## MgTiN$_2$ in R$\bar{3}$m, no. 166
LDA (VWN) results
remark: doubtful: the gap is so narrow that the bands may be inverted
directional harmonic mean hole mass ⟨1/m$_h$*⟩⁻¹: 0.377 m0

## USbS in P4/nmm, no. 129
rVV10+SOC results
electronic density of states near the Fermi level (within about 0.2 eV): 1.273 states/eV per atom
largest atomic spin magnetic moment: 2.038 μB
largest magnitude of the atomic orbital moment μ$_L$: 2.288 μB

## chalcopyrite copper aluminium ditelluride, -0.75% uniaxial strain along [001]
B3LYP results
computed minimum direct band gap: 2.523 eV
experiment: unstrained CuAlTe2 (I-42d): band gap = 2.06 eV

## ZrTi$_3$O$_8$ in Pm, no. 6, -2.4% uniaxial strain along [010]
GGA-PBEsol results
directional harmonic mean hole mass ⟨1/m$_h$*⟩⁻¹: 1.626 m0
E$_{strain}$: 6.985 meV per atom
axial stress under uniaxial loading (tensile positive): -7.709 GPa

## Y$_2$S$_2$Se in Immm, no. 71
HSE results
computed band gap E$_g$: 2.80 eV

## GeAsS$_3$ in C2/m, no. 12, on the lattice of SiAsS3
evGW0@r2SCAN results
computed minimum direct band gap: 2.488 eV
median of the energy distribution of optical transitions: 5.047 eV

## LiInGa$_4$Se$_8$ in P$\bar{4}$2m, no. 111
GGA-PBEsol results
computed minimum direct band gap: 0.890 eV

## CBr$_3$F$_3$Ge in C2/m, no. 12, on the lattice of CCl3F3Ge
r2SCAN+D3(BJ)-ATM results
directional harmonic mean hole mass ⟨1/m$_h$*⟩⁻¹: 1.778 m0

## Sc$_2$MnIr$_2$NiAl$_2$ in P$\bar{4}$m2, no. 115
GGA-PBEsol results
lowest zone-center optical phonon frequency (negative if imaginary): 97.41 cm⁻¹

## Mg2CoAl in P63/mmc
HSE results
electronic density of states near the Fermi level (within about 0.2 eV): 0.559 states/eV per atom
Voigt–Reuss–Hill shear modulus: 30.87 GPa
E$_{VRH}$: 81.97 GPa
C11: 129.0 GPa
C12: 74.41 GPa
C13: 60.11 GPa

## MgV$_2$O$_5$ in Cmcm, no. 63
r²SCAN results
length of lattice vector a: 3.668 Å
lattice parameter b: 10.01 Å
c-axis length: 10.99 Å
mass density: 3.393 g/cc
average nearest-neighbor distance: 1.804 Å
minimum first-shell distance around O: 1.633 Å
experiment: a = 3.692 Å (X-ray diffraction, on the paper's own axes)

## CoMn7B4 in Amm2, on the lattice of CoNi7B4
GGA-PBEsol results
remark: doubtful
average nearest-neighbor distance: 2.083 Å
average distance from the Mn site to its 15 nearest neighbors: 2.440 Å

## Sc$_2$Si$_3$Ge in Pm, no. 6
PET-OMat-S (machine-learned potential) results
cell volume per atom: 17.3 A^3/atom

## Ni7GaAs2 in I4/mmm, +1% biaxial strain in the (001) plane
r²SCAN results
cell volume per atom: 12.4 A^3/atom

## CaVI$_4$ in P2/m, no. 10
r2SCAN+D3(BJ) results
mass density: 4.582 g/cc
average nearest-neighbor distance: 2.926 Å
length of lattice vector a: 6.873 Å
lattice parameter b: 4.248 Å
c-axis length: 7.432 Å
lattice parameter β (conventional cell): 90.33 deg

## SrCaSe$_4$ in P4/nbm, no. 125, on the lattice of SrCaTe4
BLYP+D3 results
computed minimum direct band gap: 1.403 eV

## CsAsCl$_6$ in R$\bar{3}$m, no. 166
PET-MAD-S 1.6 (machine-learned potential) results
incompressibility: 11 GPa

## HfVSeTe$_3$ in Pm, no. 6
rVV10 results
lowest zone-center optical phonon frequency (negative if imaginary): 66.33 cm⁻¹

## ZrNbSi$_2$Sb$_2$ in P4mm, no. 99, on the lattice of ZrNbSi2As2
GGA-PBEsol results
electronic density of states near the Fermi level (within about 0.2 eV): 0.233 states/eV per atom
Voigt–Reuss–Hill shear modulus: 135.8 GPa
E$_{VRH}$: 337.0 GPa
C11: 330.1 GPa
C12: 159.0 GPa
C13: 150.3 GPa

## Ga$_2$Al$_2$PAs$_3$ in P3m1, no. 156, +2% uniaxial strain along [0001]
r²SCAN results
directional harmonic mean hole mass ⟨1/m$_h$*⟩⁻¹: 0.223 m0
E$_{strain}$: 4.277 meV per atom
axial stress under uniaxial loading (tensile positive): 3.066 GPa

## NbWMoSe6 in Cm
r2SCAN+rVV10 results
formation enthalpy: -0.78 eV/atom

## Cd$_2$Zn$_3$Ga$_3$ in R32, no. 155
r²SCAN results
formation enthalpy: 0.15 eV/atom

## Ag$_2$Cu$_3$ in R$\bar{3}$m, no. 166
HSE results
computed band gap E$_g$: 0.00 eV

## RuCu$_2$O$_5$ in I4mm, no. 107, -2.4% biaxial strain in the (001) plane
rev-vdW-DF2 results
electronic density of states near the Fermi level (within about 0.2 eV): 0.219 states/eV per atom
E$_{strain}$: 13.39 meV per atom
⟨σ$_∥$⟩ (tension positive): -5.408 GPa

## tungsten monocarbide in P4/nmm, no. 129
BEEF-vdW results
electronic density of states near the Fermi level (within about 0.2 eV): 0.490 states/eV per atom
avg. Fermi velocity v$_F$: 7.014 10⁵ m/s

## AgAl$_5$ in P4/mmm, no. 123
LDA results
electronic density of states near the Fermi level (within about 0.2 eV): 0.356 states/eV per atom

## Ru3Co in Imm2
HSE03 results
net spin moment: 0.35 μB per atom

## Na2CdBr4 in Cmmm
r²SCAN results
cell volume per atom: 29.1 A^3/atom

## CdGeTeO$_6$ in P312, no. 149
GGA-PBEsol results
cell volume per atom: 12.0 A^3/atom

## Be$_2$Zn$_5$S$_7$ in R3m, no. 160, +3% biaxial strain in the (0001) plane, other dimensions held
r²SCAN results
directional harmonic mean hole mass ⟨1/m$_h$*⟩⁻¹: 0.598 m0
E$_{strain}$: 18.44 meV per atom
⟨σ$_∥$⟩ (tension positive): 5.095 GPa

## Bi3Sb2Se in Immm
HSE results
incompressibility: 59 GPa

## Hg$_2$GeTe$_4$ in I$\bar{4}$2m, no. 121
GW (G₀W₀@r2SCAN) results
strong-absorption onset (α = 10 μm⁻¹): 1.919 eV
reflectivity at 589 nm: 39.19 %
index of refraction n for 589 nm light: 4.093
extinction coefficient k at 589 nm: 0.993
index of refraction n for 193 nm light: 1.685
extinction coefficient k at 193 nm: 1.780